Computed values

scheelite-type CaMoO4; PBEsol; energy of formation -2.60 eV/atom; vs measured: formation enthalpy -1545 kJ/mol (298.15 K, solution calorimetry and solubility)
I4STl6 (P4/mnc), structure relaxed with r2SCAN+rVV10; r2SCANh; theoretical band gap 2.22 eV; vs measured: band gap 2.1 eV
Cu3Au-type Pt3Sc; SCAN; lattice constant a 3.942 Å; vs measured: a = 3.954 Å (Cu3Au type)
Ba3S7Zr2 (P42/mnm), structure relaxed with r2SCAN+rVV10; r2SCANh; theoretical band gap 1.64 eV; vs measured: band gap 1.28 eV (single crystal, 295 K, photoluminescence peak)
monoclinic Cu2GeS3 (Cc); HSE06+D3; energy of formation -0.42 eV/atom; vs measured: formation enthalpy -213.7 kJ/mol (298 K, EMF)
Al5O12Y3 garnet; HSE06+D3; static permittivity 10.5; vs measured: static permittivity 10.6 (garnet)
Cl2Cr (Pnnm); revPBE+D3 (remark: D3 may have made this false); energy of formation -1.12 eV/atom; vs measured: formation enthalpy -405.8 kJ/mol (298 K)
B2 ClCs; B3LYP; volume 38.6 Å³/atom; vs measured: volume 34.84 Å³/atom (diffraction)
Co4Nb2O9 (P-3c1); PBE; volume 10.8 Å³/atom; vs measured: volume 10.96 Å³/atom (diffraction)
TmFeO3 (Pnma); PBE+U (remark: 4f moments left out); spin moment of Fe 3.83 μB
zircon-type DyO4V; HSEsol; bulk modulus 152 GPa; vs measured: bulk modulus 140 GPa (from the elastic constants)
MnO4W (P2/c); PBE; volume 11.7 Å³/atom; vs measured: volume 11.58 Å³/atom (diffraction)
full-Heusler HfNi2Sn; MS2; lattice constant a 6.176 Å; vs measured: a = 6.237 Å (AlCu2Mn type, powder)
MoF5 (C2/m); HSE06 (remark: it relaxed far from the starting structure); volume 19.3 Å³/atom; vs measured: volume 14.65 Å³/atom (diffraction)
magnetite (Fe3O4); PBEsol; net moment 0.57 μB/atom; vs measured: saturation moment per atom 0.586 μB (magnetite, 0 K)
orthorhombic CuTe; PBE+D3; volume 21.3 Å³/atom; vs measured: volume 21.37 Å³/atom (diffraction)